Computed values

Within DFT-LDA, ScBN2 (Pmma) (remark: doubtful: it includes the strain energy of another functional's geometry) is found to have an energy of formation of -1.41 eV/atom.

Cs2SnCl2At2 (I4/mmm) (at 0.5 GPa) was studied in HSE06 hybrid DFT, where its change in volume equals -3.629 %.

Within WC, CdAg4Sc5 (P4/mmm) (remark: doubtful: the average over energy may be far from the value at the Fermi level itself, and can even change the other way) is found to have a density of states within about 0.2 eV of the Fermi level of 0.903 states/eV per atom.

Mn4N (Pm-3m) (-1.6% uniaxial strain along [111]) was studied in GGA-PBEsol (remark: doubtful), where its volume equals 10.0 Å³/atom. In experiments on unstrained Mn4N (Pm-3m), the volume is 11.57 Å³/atom (diffraction).